* CdI2-type magnesium diiodide: optB86b-vdW volume per atom 34.2 Å³/atom [lab value: volume = 34.18 Å³/atom (150 K, diffraction)]
* Rb4Ge(P2Se6)2 in Pca21: vdW-DF-cx volume per atom 29.4 Å³/atom [lab value: volume = 30.18 Å³/atom (293 K, diffraction)]
* HfAu3 in Pmmn: rVV10 volume per atom 18.9 Å³/atom
* NaAsS2 in P21/c: r2SCANh volume per atom 23.6 Å³/atom [lab value: volume = 23.13 Å³/atom (diffraction)]
* Ce3Pd3Bi4 in I-43d: revPBE+D3 volume per atom 23.9 Å³/atom
* Bi3O4Cl in C2/c: MS2 volume per atom 18.7 Å³/atom [lab value: volume = 18.66 Å³/atom (293 K, diffraction)]
* Ba2B10O17 in P-1: DFT (r2SCAN) volume per atom 10.8 Å³/atom [lab value: volume = 10.64 Å³/atom (296 K, diffraction)]
* rutile germanium oxide in P42/mnm: DFT (r2SCAN) volume per atom 9.3 Å³/atom [lab value: volume = 9.21 Å³/atom (diffraction)]